mBEEF gives Co1 Cr2 [Fd-3m] (biaxial ε_∥ = -1%, (111) plane) (remark: doubtful: the average over energy may be far from the value at the Fermi level itself, and can even change the other way) a N(E) within ~0.2 eV of E_F of 0.857 states/eV per atom.
LDA (VWN) gives P1 Pt3 Y1 [P4mm] a N(E) within ~0.2 eV of E_F of 0.457 states/eV per atom.
rVV10 predicts that Mo2 Ta1 Ti1 [F-43m] has a N(E) within ~0.2 eV of E_F of 1.178 states/eV per atom and a ⟨v_F⟩ of 4.957 10⁵ m/s.
GGA-PBEsol gives SrAuP [P-6m2] a N(E) within ~0.2 eV of E_F of 0.291 states/eV per atom, a ⟨v_F⟩ of 4.065 10⁵ m/s, a Voigt–Reuss–Hill shear modulus of 39.10 GPa, a Young's modulus (Voigt–Reuss–Hill average) of 99.72 GPa, a single-crystal elastic constant C11 of 158.3 GPa and a single-crystal elastic constant C12 of 71.67 GPa.
r2SCAN+rVV10 gives Cu1 Ni1 V1 [P-6m2] a N(E) within ~0.2 eV of E_F of 0.806 states/eV per atom and a ⟨v_F⟩ of 3.161 10⁵ m/s.
r2SCAN+SOC gives Zr3Ti3Ge2P [P-62m] a N(E) within ~0.2 eV of E_F of 0.324 states/eV per atom.
r²SCAN predicts that ordered TaSi₀.₅Ge₁.₅ [P3m1] has a N(E) within ~0.2 eV of E_F of 0.689 states/eV per atom.
As measured, TiCo2Sn (Fm-3m) has an ordered moment of 1.03 μB (for Co, Moment per Co). BLYP predicts that L21 TiCo₂Sn has a N(E) within ~0.2 eV of E_F of 0.315 states/eV per atom, a ⟨v_F⟩ of 3.340 10⁵ m/s, a spin polarization near the Fermi level of 83.12 % and a maximum local spin moment of 1.052 Bohr magnetons.
GAM gives WPtCuZn [F-43m] a N(E) within ~0.2 eV of E_F of 0.953 states/eV per atom and a ⟨v_F⟩ of 2.831 10⁵ m/s.
OFR2 gives Ag1 Sb2 [P-3m1] (using the CdSb₂ cell parameters) a N(E) within ~0.2 eV of E_F of 0.448 states/eV per atom and a ⟨v_F⟩ of 8.113 10⁵ m/s.
LDA gives Cu1 Ti1 [Pmma] a N(E) within ~0.2 eV of E_F of 1.153 states/eV per atom, a ⟨v_F⟩ of 2.663 10⁵ m/s and a maximum local spin moment of 0.009 Bohr magnetons.
MS1 gives Y2ZnPd3 [R-3m] a N(E) within ~0.2 eV of E_F of 0.492 states/eV per atom.
GGA-PBEsol predicts that Sc2ZnIn [P4/mmm] (+4.5% shear strain between [100] and [001]) has a N(E) within ~0.2 eV of E_F of 0.762 states/eV per atom, a ⟨v_F⟩ of 2.765 10⁵ m/s, a strain energy of 9.329 meV/atom and a τ of 3.347 GPa.
SCAN gives ordered ScP₀.₂₅Sb₀.₇₅ [Cmmm] a N(E) within ~0.2 eV of E_F of 0.151 states/eV per atom.
LDA gives Hg1 Lu1 [Pm-3m] (using the LiHg cell parameters) a N(E) within ~0.2 eV of E_F of 0.925 states/eV per atom and a ⟨v_F⟩ of 4.420 10⁵ m/s.
HSE gives Ga1 Pt1 Zr4 [I422] a N(E) within ~0.2 eV of E_F of 0.784 states/eV per atom.
SOGGA11 gives Ge1 Ir2 Sb1 [Pmc2₁] a N(E) within ~0.2 eV of E_F of 0.165 states/eV per atom.
HSE03 predicts that CuAuSn [R-3m] has a N(E) within ~0.2 eV of E_F of 0.293 states/eV per atom.
GGA-PBEsol predicts that Ta4W3 [I4/mmm] has a N(E) within ~0.2 eV of E_F of 0.861 states/eV per atom, a Voigt–Reuss–Hill shear modulus of 70.89 GPa, a Young's modulus (Voigt–Reuss–Hill average) of 194.4 GPa, a single-crystal elastic constant C11 of 359.8 GPa, a single-crystal elastic constant C12 of 201.7 GPa and a single-crystal elastic constant C13 of 196.0 GPa.
GGA-PBEsol predicts that Ni1 Sc1 [Pm-3m] has a N(E) within ~0.2 eV of E_F of 0.640 states/eV per atom, a ⟨v_F⟩ of 6.203 10⁵ m/s, an orientationally averaged unscreened plasma frequency of 6.462 eV and a ρ × λ (directional average) of 7.131 10⁻¹⁶ Ω m².
PBEsol+SOC gives As3 Mo1 Ta1 W1 [R3] a N(E) within ~0.2 eV of E_F of 0.583 states/eV per atom.
optB88-vdW gives Ti3FeRh2 [P4/mmm] (on the lattice of Zr3FeRh2) a N(E) within ~0.2 eV of E_F of 1.147 states/eV per atom, a spin polarization near the Fermi level of 13.01 % and a maximum local spin moment of 1.600 Bohr magnetons.
rVV10+SOC predicts that MoS2 [R-3m] has a N(E) within ~0.2 eV of E_F of 0.462 states/eV per atom.
TM gives In1 Sb1 [I4/m] (using the InBi cell parameters) (remark: doubtful) a N(E) within ~0.2 eV of E_F of 0.502 states/eV per atom.
BEEF-vdW predicts that Ag4 Hg1 [Immm] has a N(E) within ~0.2 eV of E_F of 0.294 states/eV per atom.
LDA predicts that Ca3Zn [Pm-3m] (on the lattice of Ca3Mg) has a N(E) within ~0.2 eV of E_F of 1.230 states/eV per atom.
r²SCAN gives Al3 Ni2 Pt1 [Cmmm] a N(E) within ~0.2 eV of E_F of 0.382 states/eV per atom.
GGA-PBEsol gives Zr2HfC2N [P-3m1] (on the lattice of Zr2NbC2N) a N(E) within ~0.2 eV of E_F of 0.173 states/eV per atom, an orientationally averaged unscreened plasma frequency of 5.445 eV, an unscreened plasma energy in the basal plane of 5.786 eV, a bare c-axis plasma frequency ω_p,c of 4.689 eV, a ρ × λ (directional average) of 14.74 10⁻¹⁶ Ω m² and a basal-plane ρλ of 13.04 10⁻¹⁶ Ω m².
HSE12 gives Ge1 Ta1 Ti2 [Fm-3m] (using the Ti₂TaSn cell parameters) a N(E) within ~0.2 eV of E_F of 0.603 states/eV per atom and a ⟨v_F⟩ of 4.136 10⁵ m/s.
r²SCAN predicts that Ni1 Rh1 Si4 [R-3m] has a N(E) within ~0.2 eV of E_F of 0.165 states/eV per atom, an orientationally averaged unscreened plasma frequency of 5.134 eV, an unscreened plasma energy in the basal plane of 5.327 eV, a bare c-axis plasma frequency ω_p,c of 4.724 eV, a ρ × λ (directional average) of 17.97 10⁻¹⁶ Ω m² and a basal-plane ρλ of 16.60 10⁻¹⁶ Ω m².
In experiments on unstrained MnNi3 (Cu3Au type, ordered, Pm-3m), the ordered moment is 3.18 μB (for Mn, 298 K, neutron diffraction). TPSS gives Cu3Au-type MnNi₃ (uniaxial strain ∥ [110]: +2%) a N(E) within ~0.2 eV of E_F of 0.830 states/eV per atom, a ⟨v_F⟩ of 3.027 10⁵ m/s, a spin polarization near the Fermi level of 1.36 % and a maximum local spin moment of 3.353 Bohr magnetons.
HSE predicts that Si2 W1 Zr2 [P4/mbm] has a N(E) within ~0.2 eV of E_F of 0.252 states/eV per atom.